Computed values

Within r2SCAN meta-GGA, geikielite (MgTiO3) in R-3 is found to have a volume per atom of 10 Å³ per atom. Experiment gives it a volume of 10.25 Å³/atom (diffraction). Within DFT-LDA, Sc2GaAlN4 in No. 12 is found to have a volume per atom of 10 Å³ per atom. Within DFT-LDA, CoNiSi2 in Pmn21 (+1.12% shear strain between [001] and [010]) is found to have a density of states within about 0.2 eV of the Fermi energy of 0.322 states/eV per atom, an E(ε) − E(0) of 0.726 meV atom⁻¹ and a stress in shear of 1.828 GPa. Hf4WC5 in No. 166 ((0001) biaxial strain, ε = -0.5%) was studied in DFT (PBEsol), where its (0001) out-of-plane strain equals 0.312 %. SnGe3Se4 in No. 8 was studied in PET-OMAD-S (machine-learned potential), where its formation energy equals -0.3 eV atom⁻¹. SnSi3C4 in No. 215 was studied in DFT (PBE), where its volume per atom equals 12 Å³ per atom. Hf3ZrO8 in P1 (+0.5% biaxial strain in the (001) plane) was studied in MACE-MPA-0 (machine-learned potential), where its volume per atom equals 11 Å³ per atom. Within DFT (PBEsol), Ba2ZrTiO6 in No. 99 is found to have a softest optical mode frequency at q = 0 (negative if unstable) of 89.94 cm-1, an average high-frequency dielectric constant of 5.365, a n∞ (orientational average) of 2.316 and a birefringence (ne − no) of -0.089.